When HP3-S2Si (-4.5% (001) biaxial strain, out-of-plane dimension fixed) is calculated with r2SCAN, the calculated lowest direct bandgap is 3.184 eV.
We ran HSE06@PBE on RbYS2 (space group R-3m) and found that its calculated lowest direct bandgap is 4.057 eV.
When elpasolite BiCl6Cs2Na is calculated with r2SCAN, the calculated lowest direct bandgap is 4.367 eV.
We ran HSE06@PBE on c-BN (pressure: 10 GPa) and found that its calculated lowest direct bandgap is 10.75 eV. Measurements on BN (hexagonal (layered), P63/mmc) find a smallest direct gap of 6.42 eV (film, 300 K, photocurrent excitation spectroscopy).
We ran PBE0@PBE on Ca3NSb (space group Pm-3m) (-3% biaxial strain in the (111) plane) and found that its calculated lowest direct bandgap is 1.841 eV.
When C (space group Fd-3m) (pressure: 3 GPa) is calculated with PBE, the calculated lowest direct bandgap is 5.601 eV. When C (diamond, Fd-3m) at ambient pressure is measured, the smallest direct gap is 7.5 eV (approximate).
We ran GW (G₀W₀@PBE) on Al2AsGaP2 (space group I-4m2) and found that its calculated lowest direct bandgap is 2.482 eV.
When smithsonite (CO3Zn) is calculated with PBE0@PBE, the calculated lowest direct bandgap is 7.717 eV.